| formula | space group | case | functional | remark | result | measured |
|---|---|---|---|---|---|---|
| Mn2SeTe | P3m1 | - | r²SCAN+rVV10 | not the ground state | net magnetic moment μ 2.50 Bohr magnetons per atom | - |
| MgMnRu2 | R-3m | - | PBEsol | - | bulk elastic modulus 191 GPa | - |
| Ba6Se4S | C2/m, #12 | (100) plane strained biaxially by +1% | PET-OMat-S (machine-learned potential) | - | average volume per atom 40.0 Å³ per atom | - |
| InFeTa2O8 | Cm, #8 | - | N12 | - | largest on-site spin moment 3.889 μ_B | - |
| PbBrCl | Cmmm, #65 | fixed CaBrCl cell | PBEsol | without LO-TO splitting | highest Γ-point phonon frequency 290 cm^-1 | - |
| ZrSnS2Se2 | Cm, #8 | +3% biaxial strain in (010), no Poisson relaxation | r2SCAN | - | mean nearest-neighbor separation 2.610 Å; smallest first-neighbour distance of tin 2.612 Å; first-shell Sn bond distance (max.) 2.774 Å | - |
| Ba3Ni | Cmmm, #65 | - | PBEsol | - | enthalpy of formation 0.05 eV/atom | - |
| Ba4CuAgSi6 | Fmm2 | - | SevenNet-0 (machine-learned potential) | - | average volume per atom 26.2 Å³ per atom | - |
| Mg2Zn2S3Se | Cmm2 | - | B1WC | - | computed VBM–CBM gap 3.36 eV | - |
| Bi2Sb4SeTe8 | P3m1, #156 | - | r²SCAN+D3(BJ) | - | enthalpy of formation -0.18 eV/atom | - |
| CsCdSb | P63mc, #186 | - | MACE-MPA-0 (machine-learned potential) | without LO-TO splitting | highest Γ-point phonon frequency 144 cm^-1 | - |
| CoPtAs | P4/nmm, #129 | - | MACE-MPA-0 (machine-learned potential) | - | min. optical phonon freq. at Γ (imag. as negative) 49.13 cm^-1 | - |
| TiVPt2Se8 | P2/m | - | r²SCAN+rVV10 | - | enthalpy of formation -0.68 eV/atom | - |
| Mo2S3 | P21/m | +2.25% biaxial strain in the (001) plane, other dimensions held | PBEsol | doubtful: the average over energy may be far from the value at the Fermi level itself, and can even change the other way | DOS within ~0.2 eV of E_F 0.428 states/eV per atom | - |
| Ta2Co | I4/mcm | +0.8% uniaxial strain along [001] | PBEsol | doubtful: the average over energy may be far from the value at the Fermi level itself, and can even change the other way | DOS within ~0.2 eV of E_F 0.829 states/eV per atom | - |
| AgCu2Bi4 | R-3m, #166 | - | PBEsol | without LO-TO splitting | highest Γ-point phonon frequency 158 cm^-1 | - |
| NbTaCu2Al4 | C2, #5 | - | r²SCAN+SOC | doubtful: it includes the strain energy of another functional's geometry | enthalpy of formation -0.15 eV/atom | - |
| Al7P2As3Bi2 | R3m, #160 | (0001) plane strained biaxially by -0.8% | SevenNet-0 (machine-learned potential) | - | average volume per atom 24.7 Å³ per atom | - |
| CuInSn6 | R-3, #148 | -3.6% axial strain in the [1-100] direction | PBEsol | doubtful | DOS within ~0.2 eV of E_F 0.453 states/eV per atom; strain-induced change in total energy 2.158 meV per atom | - |
| C16H28CuN2O2 | C2/c | -1.5% biaxial strain in the (100) plane | r²SCAN+D3(BJ) | - | average volume per atom 8.5 Å³ per atom | unstrained C16H28CuN2O2 (C2/c): volume 9.14 Å³/atom (173 K, diffraction) |
| Sc6O | P-31m, #162 | - | PBEsol | - | enthalpy of formation -0.88 eV/atom | - |
| Mn3Sn2Se2 | R-3m | spins alternating (0001) planes | PBEsol | - | net magnetic moment μ 0.00 Bohr magnetons per atom | - |
| Hf3Si2GeN8 | Cm | at 10 GPa | HSE06 | - | electron effective mass m* 0.28 m_e | - |
| HfCr4Zn3 | P4/mmm, #123 | - | PBEsol | not the ground state | min. optical phonon freq. at Γ (imag. as negative) 79.79 cm^-1 | - |